Simulation summary

| Formula | Symmetry | System | Method | Result | observed |
|---|---|---|---|---|---|
| CrB-type nickel monoboride | - | - | PBEsol | a-axis lattice constant 2.890 angstrom; b lattice parameter 7.310 angstrom; lattice parameter c 2.971 angstrom; crystal density 7.356 g/cm^3; avg. NN distance rNN 1.936 angstrom; shortest nearest-neighbor distance 1.789 angstrom | a = 2.925, b = 7.396, c = 2.966 Å (diffraction, on the paper's own axes), density = 7.195 g/cm³ (X-ray) |
| ilmenite-type lithium metaniobate (0001) | R-3, no. 148 | 18.9 Å thick film | optB88-vdW | IP 6.93 eV | - |
| LiCd | P-6m2, no. 187 | gallium substitutional on cadmium, 1 in every 18 substituted | PBE | a-axis lattice constant 3.098 angstrom; lattice parameter c 4.756 angstrom; average distance from the dopant site to its 12 nearest neighbors 2.997 angstrom; relative change in volume per atom -1.040 % | - |
| Ga3Te2Se | - | sheet | r2SCAN | avg. NN distance rNN 2.509 angstrom; thickness excluding van der Waals radii 5.236 angstrom; a-axis lattice constant 3.995 angstrom; b lattice parameter 23.19 angstrom; average distance between Te and its 3 nearest neighbours 2.665 angstrom; average distance between Se and its 3 nearest neighbours 2.496 angstrom | - |